Simulation summary

Calculations on ZnBeTe2 [I-42d] with HSE06 yield a volume of 25.4 A^3/atom.
Calculations on Li$_{4}$SnS$_{4}$ [I$\bar{4}$2m] with r²SCAN+rVV10 yield a volume of 21.2 A^3/atom.
With r²SCAN+rVV10, we obtain for BaMgSbH [P3m1] a volume of 25.3 A^3/atom.
Calculations on ErIr3B2 [P6/mmm] with r2SCAN yield a volume of 13.2 A^3/atom. In the lab, ErIr3B2 (C2/m) shows a volume of 13.11 Å³/atom (diffraction).
Calculations on EuSi$_{2}$ [P6/mmm] with r2SCAN yield a volume of 20.4 A^3/atom. In experiments on it, the volume is 21.24 Å³/atom (diffraction).
With r²SCAN+rVV10, we obtain for Ba$_{2}$MgSb$_{2}$ [Pnma] a volume of 38.4 A^3/atom.
With r2SCAN, we obtain for ZrCu2Ge2 [I4/mmm] a volume of 15.4 A^3/atom.
With r2SCAN, we obtain for RuRhP [Pnma] a volume of 13.3 A^3/atom.
Calculations on β-MoSi$_{2}$ with r2SCAN yield a volume of 13.3 A^3/atom. Experiment gives MoSi2 (I4/mmm) a volume of 13.42 Å³/atom (diffraction).
Calculations on K$_{3}$Ir$_{4}$Ge$_{4}$ [I$\bar{4}$3m] with r²SCAN+rVV10 yield a volume of 20.6 A^3/atom.
With r2SCAN, we obtain for Ba2SmSbO6 [Fm-3m] a volume of 15.6 A^3/atom. As measured, it has a volume of 15.37 Å³/atom (diffraction).
Calculations on NaBaHTe [P-6m2] with r²SCAN+rVV10 yield a volume of 25.9 A^3/atom.